Simulation summary

[DFT (PBEsol)] ordered AlAs0.4Sb0.6 (I-4m2, #119): calculated band gap = 0.72 eV
[DFT (r2SCAN)] Pb4SnS2Te3 (R-3m), (11-20) surface, 4.4 Å film: calculated band gap = 1.53 eV
[DFT (PBE)] Sc5N4P (I4/m, #87): calculated band gap = 0.00 eV
[HSE06@PBE] PbBr2 (lead bromide) (Cmce, #64): calculated band gap = 3.27 eV; vs expt.: PbBr2 (Pnma): band gap 4.23 eV (from exciton spectrum)
[hybrid DFT (HSE06)] zinc-blende mercury selenide (F-43m, #216), (110) face, t_film = 8.7 Å: calculated band gap = 1.31 eV; vs expt.: bulk HgSe (F-43m): band gap 0.0 eV (zero-gap material)
[GW (G0W0 from PBE)] cubic perovskite strontium titanate: calculated band gap = 3.49 eV; vs expt.: band gap 3.2 eV (cubic perovskite)
[HSE06@PBE] 1T-hafnium diselenide, atomically thin sheet, 4L: calculated band gap = 1.30 eV; vs expt.: bulk HfSe2 (P-3m1): band gap 1.13 eV
[rVV10] ordered NiP0.5As0.5 (P-6m2, #187), (11-20) face, t_film = 3.5 Å: calculated band gap = 0.00 eV
[hybrid DFT (HSE06)] Zn2TiSnO6 (R3, #146): calculated band gap = 4.36 eV
[HSE06@PBE] GaAs (gallium arsenide), (110) slab, ~8 Å thick: calculated band gap = 1.67 eV
[PBE0@PBE] beta-Ga2Se3 (Cc), (010) surface, 5.8 Å film: calculated band gap = 2.99 eV; vs expt.: bulk Ga2Se3 (Cc): band gap 2.28 eV (optical absorption edge)
[DFT (PBEsol)] ScPb2BiO6 (Amm2): calculated band gap = 0.00 eV
[DFT (PBE)] wurtzite silicon carbide, (10-10) face, slab thickness 16.0 Å, H-passivated: calculated band gap = 2.61 eV; vs expt.: bulk SiC (2H, P63mc): band gap 3.3 eV
[HSE06@PBE] ZnS (zinc sulfide), (10-10) slab, ≈13 Å thick, S → Te substitution at the outermost S sites: calculated band gap = 1.54 eV
[HSE06@PBE] rock-salt silver bromide (Fm-3m, #225), (001) face, t_film = 5.8 Å: calculated band gap = 2.56 eV; vs expt.: bulk AgBr (Fm-3m): band gap 2.5 eV (powder, UV-vis diffuse reflectance)
[vdW-DF-cx] MoO3-II (P21/m), sheet, 2 layers: calculated band gap = 1.50 eV; vs expt.: bulk MoO3 (Pnma): optical gap 3.05 eV